First-principles data

formula, space group, system, experimental value, functional, mean atomic volume [Å^3/atom]
ZnNbVO6, Cm, -2% uniaxial strain along [100], -, HSE, 11.7
arsenious oxide (As2O3), "P6_3mc, hexagonal", 12 GPa, As2O3 (P21/c) at ambient pressure: volume 15.30 Å³/atom (diffraction), r²SCAN, 10.5
TaTiCo3Cu, "R3m, rhombohedral", +0.8% strain applied along the [0001] axis, -, HISS+SOC, 12.3
FeAu2In, Pmmm, -, -, GGA-PBEsol, 16.5
FeCuAl, P4/nmm, spins parallel, -, r²SCAN, 12.3
TiW2Mo4Al, "R3m, rhombohedral", -1% strain applied along the [0001] axis, -, GGA-PBEsol, 15.2
HfNb5VN7, "I4mm, tetragonal", -, -, MACE-MPA-0 (machine-learned potential), 10.9
InSe, Pnnm, -, -, GGA-PBEsol, 25.3
thallium arsenic selenide (Tl3AsSe3), "R3m, rhombohedral", -, volume 28.50 Å³/atom (diffraction), TPSS, 29.5
FePdSb, P4/nmm, spins parallel, -, GGA-PBEsol, 16.3
Ge3Si2C, "P3m1, trigonal", -, -, PET-OMAD-S (machine-learned potential), 18.0
C6H10Br2HgN2S4, "P-1, triclinic", 1.5 GPa, "C6H10Br2HgN2S4 (P-1) at ambient pressure: volume 14.02 Å³/atom (293 K, diffraction)", HSE06+D3, 13.0
Sc2PtCu2, "I4/mmm, tetragonal", -0.8% strain applied along the [110] axis, -, GGA-PBEsol, 15.6
Nb2TaVGe2, "Immm, orthorhombic", -, -, optB88-vdW, 16.6
Ba3Ni, Cmmm, -, -, GGA-PBEsol, 45.3
CsLaPbF6, "P3, trigonal", "P3 ordering, 60% unlike pairs", -, PET-MAD-S 1.6 (machine-learned potential), 17.2